Simulation summary

DFT-r2SCAN gives CuMn₄AlSe₈ in F-43m a shear modulus of 22.5 GPa, a Young's modulus of 61.0 GPa, a Poisson ratio of 0.36, a density of 5.25 g/cm³, a hydrostatic bulk modulus of 70.9 GPa and a universal anisotropy index of 1.4.

DFT-r2SCAN gives Ca₅Mg₄Rh₄ in I4/m a shear modulus of 24.8 GPa, a Young's modulus of 64.5 GPa, a Poisson ratio of 0.30, a density of 4.08 g/cm³, a hydrostatic bulk modulus of 54.3 GPa and a universal anisotropy index of 0.43.

DFT-r2SCAN predicts that Ag₂BeSnS₄ in I-42m has a shear modulus of 22.1 GPa, a Young's modulus of 59.7 GPa, a Poisson ratio of 0.35, a density of 4.63 g/cm³, a hydrostatic bulk modulus of 66.2 GPa and a universal anisotropy index of 1.1.

r2SCAN+U predicts that Y₂NiCoO₆ in P2₁/c has a shear modulus of 80.3 GPa, a Young's modulus of 212 GPa, a Poisson ratio of 0.32, a density of 6.09 g/cm³, a hydrostatic bulk modulus of 192 GPa and a universal anisotropy index of 0.29.

DFT-r2SCAN gives MgTi₂NiPt₂Zn₂ in P-4m2 a shear modulus of 50.5 GPa, a Young's modulus of 137 GPa, a Poisson ratio of 0.35, a density of 10 g/cm³, a hydrostatic bulk modulus of 157 GPa and a universal anisotropy index of 6.5.

DFT-r2SCAN predicts that LaScMoO₆ in P312 has a shear modulus of 51.0 GPa, a Young's modulus of 136 GPa, a Poisson ratio of 0.33, a density of 5.02 g/cm³, a hydrostatic bulk modulus of 130 GPa and a universal anisotropy index of 0.81.

DFT-r2SCAN gives RhPdSn₄ in P4/mmm a shear modulus of 32.4 GPa, a Young's modulus of 87.7 GPa, a Poisson ratio of 0.35, a density of 8.65 g/cm³, a hydrostatic bulk modulus of 99.6 GPa and a universal anisotropy index of 0.01.

r2SCAN+rVV10 predicts that AuSb₂F₁₂ in P-1 has a shear modulus of 9.5 GPa, a Young's modulus of 24.7 GPa, a Poisson ratio of 0.30, a density of 5.32 g/cm³, a hydrostatic bulk modulus of 19.3 GPa and a universal anisotropy index of 2.2.

Measurements on CaB2O(OH)6·2H2O (P-1) find a density of 2 g/cm³ (pentahydroborite). r2SCAN+rVV10 gives pentahydroborite (CaB₂O(OH)₆·2H₂O) a shear modulus of 27.7 GPa, a Young's modulus of 70.3 GPa, a Poisson ratio of 0.27, a density of 2.11 g/cm³, a hydrostatic bulk modulus of 50.0 GPa and a universal anisotropy index of 0.40.

DFT-r2SCAN gives Rh3PtGe4 in Pm a shear modulus of 76.5 GPa, a Young's modulus of 200 GPa, a Poisson ratio of 0.31, a density of 10.7 g/cm³, a hydrostatic bulk modulus of 171 GPa and a universal anisotropy index of 0.48.

r2SCAN+rVV10 predicts that C₁₆H₁₆CuN₂O₅ in P-1 has a shear modulus of 6.2 GPa, a Young's modulus of 16.4 GPa, a Poisson ratio of 0.32, a density of 1.69 g/cm³, a hydrostatic bulk modulus of 13.4 GPa and a universal anisotropy index of 5.0.

Measurements on NdCrO3 (Pnma) find a density of 7.088 g/cm³ (perovskite, from unit-cell volume). r2SCAN+U gives perovskite NdCrO₃ a shear modulus of 99.6 GPa, a Young's modulus of 255 GPa, a Poisson ratio of 0.28, a density of 7.02 g/cm³, a hydrostatic bulk modulus of 192 GPa and a universal anisotropy index of 0.24.

r2SCAN+rVV10 gives C₈H₁₄ClNO in P2₁ a shear modulus of 4.9 GPa, a Young's modulus of 13.1 GPa, a Poisson ratio of 0.34, a density of 1.30 g/cm³, a hydrostatic bulk modulus of 13.7 GPa and a universal anisotropy index of 1.0.

In the lab, AlO(OH) (Pnma) shows a shear modulus of 117.2 GPa (by Brillouin spectroscopy, on a single crystal), a density of 3.44 g/cm³ (diaspore, 298 K) and a bulk modulus of 145.3 GPa (ultrasonics by Haussühl). DFT-r2SCAN predicts that diaspore (AlO(OH)) in Pnma has a shear modulus of 121 GPa, a Young's modulus of 289 GPa, a Poisson ratio of 0.19, a density of 3.38 g/cm³, a hydrostatic bulk modulus of 151 GPa and a universal anisotropy index of 0.18.

DFT-r2SCAN gives CrNi₆Al in P4/mmm a shear modulus of 97.0 GPa, a Young's modulus of 251 GPa, a Poisson ratio of 0.29, a density of 8.19 g/cm³, a hydrostatic bulk modulus of 199 GPa and a universal anisotropy index of 1.3.

DFT-r2SCAN gives V₅Ge in Cmmm a shear modulus of 72.5 GPa, a Young's modulus of 190 GPa, a Poisson ratio of 0.31, a density of 6.77 g/cm³, a hydrostatic bulk modulus of 168 GPa and a universal anisotropy index of 0.17.